Simulation summary

PBEsol run on BaAl2ZrO6 (space group P4/mmm, no. 123) finished: E_form = -3.0 eV/atom
PBE run on Ga3Al3N5P (space group P3m1, no. 156), -1% [1-100] uniaxial strain finished: average lateral strain = 0.230 %
MACE-MPA-0 (machine-learned potential) run on HfCrN2 (space group P4/mmm, no. 123) finished: second-order elastic constant C44 = 70.90 GPa, Poisson's ratio (Voigt–Reuss–Hill average) = 0.310, isotropic aggregate VP = 5.840 km s⁻¹, vt (polycrystal) = 3.064 km s⁻¹, elastic Debye temperature θD = 467.9 K
PBE run on PbCl2-type barium chloride finished: mean atomic volume = 31 A^3/atom; vs experiment: volume = 29.24 Å³/atom (diffraction)
PBEsol run on In2GaAlS6 (space group Cm, no. 8) finished: hole conductivity effective mass (directional harmonic mean) = 0.933 m_0
B3LYP run on WMoSe4 (space group P-6m2) finished: computed energy band gap = 1.7 eV; vs experiment: Mo0.5W0.5Se2 (monolayer, P63/mmc): optical gap = 1.65 eV (monolayer, 12 K, photoluminescence)
PBE run on cubic SrHfO3 (space group Pm-3m) finished: mean atomic volume = 14 A^3/atom
PBEsol run on h-tungsten trioxide (space group P6/mmm, no. 191) finished: polycrystalline shear modulus in the Voigt-Reuss-Hill approximation = 117.3 GPa, polycrystalline Young's modulus (Hill) = 290.8 GPa, second-order elastic constant C11 = 390.1 GPa, second-order elastic constant C12 = 91.36 GPa, second-order elastic constant C13 = 32.35 GPa